orthorhombic FeSi2, -3% biaxial strain in the (010) plane, other dimensions held
functional: HSE
calculated direct gap Eg,dir: 1.931 eV
reciprocal of the direction-averaged inverse hole effective mass: 0.289 m₀
strain energy Es: 35.41 meV atom⁻¹
average in-plane stress (σxx + σyy)/2 (tensile > 0): -16.88 GPa
expt.: unstrained FeSi2 (Cmce): hole mass 0.9 m_e (multi-band fit to Udono's measured conductivity); unstrained FeSi2 (β, Cmce): smallest direct gap 0.85 eV (298 K, optical measurements)

ZnSn2O5 (C2/c, No. 15)
functional: HSE
calculated direct gap Eg,dir: 2.871 eV